Simulation summary

compound & symmetry & system & functional & remark & calculated energy band gap [eV] & measured \\
\hline
LuBiC₃N₆ & R3, rhombohedral & biaxial ε∥ = -2%, (0001) plane & r2SCANh & - & 3.76 & - \\
Ta₂ZrS₂Se₄ & P3m1, trigonal & - & rev-vdW-DF2 & - & 0.00 & - \\
Cu2SnTe3 & Imm2 & at 3 GPa & r2SCAN & - & 0.00 & - \\
Ba3OsSb2O6 & P-3m1 & - & HSE03 & - & 0.00 & - \\
MgAl₂GeO₆ & P3̄m1, trigonal & using the MgAl₂SnO₆ cell parameters & HSE06+D3(BJ) & - & 0.50 & - \\
InAl₇P₂As₆ & Pm, monoclinic & - & HSE06 & - & 2.08 & - \\
In₅GaNAs₅ & Cm, monoclinic & 2 GPa & r2SCAN & - & 0.00 & - \\
Sb₂STe₂ & P2/m, monoclinic & - & HSE06+D3(BJ) & - & 0.38 & - \\
VRh & P4/mmm, tetragonal & - & M06-SX & - & 0.00 & - \\
Cs₂Sr₂AsSb & P4mm, tetragonal & - & PBEsol+D3(BJ)+U+SOC & - & 1.09 & - \\
In3GaAsSb3 & R3m & -0.8% biaxial strain in the (10-10) plane & PBEsol & - & 0.00 & - \\
Nb₃TiSi₂Sn₂ & P3̄m1, trigonal & P3̄m1 configuration, 5% heteroatomic pairs & HSE06 & - & 0.00 & - \\
C₁₂H₁₀Cl₂ZnN₂O₄ & P1̄, triclinic & +3% strain along [100], no Poisson relaxation & HSE06+D3 & - & 3.78 & - \\
Hg₃Zn₅S₆Se₂ & P3m1, trigonal & biaxial ε∥ = +1.6%, (0001) plane & PBEsol & - & 0.00 & - \\
InAl₅P₂As₄ & P3m1, trigonal & (0001) biaxial strain, ε∥ = -1.5%, ε⊥ = 0 & DD-PBE0 & - & 1.09 & - \\
orthorhombic zinc germanium nitride & Pna2₁, orthorhombic & - & HSE06 & - & 3.26 & band gap = 3.3 eV (orthorhombic, direct) \\
MnS₂ (manganese disulfide) & Fmm2, orthorhombic & - & rev-vdW-DF2 & doubtful: it relaxed to a cell whose proportions differ from the given one's by over 8% & 0.00 & MnS2 (Pa-3): band gap = 2.0 eV (approximate value quoted from Zhou et al.) \\
NbMnRuGa & F-43m & -1.5% biaxial strain in the (001) plane & LDA & - & 0.00 & - \\
HfSn₂PtSe₈ & P2/m, monoclinic & - & M08-SO & - & 2.65 & - \\
HfO₂ (hafnia) & Pbcn, orthorhombic & - & GW (G0W0 from r2SCAN) & - & 6.78 & HfO2 (amorphous): band gap = 5.7 eV (electron energy loss spectroscopy) \\
Zr₅TaSi₄ & P4/m, tetragonal & biaxial ε∥ = +2.4%, (001) plane & r2SCAN & - & 0.00 & - \\
LaSb₂O₄Cl & P4/mmm, tetragonal & - & r2SCAN & - & 0.95 & - \\
HfTiAg₁₀ & I4/mmm, tetragonal & +0.5% [001] uniaxial strain & HSE06 & - & 0.00 & - \\
Li₂MgY₃S₆ & C2/m, monoclinic & +0.75% shear deformation between [001] and [010] & HSEsol & - & 0.00 & - \\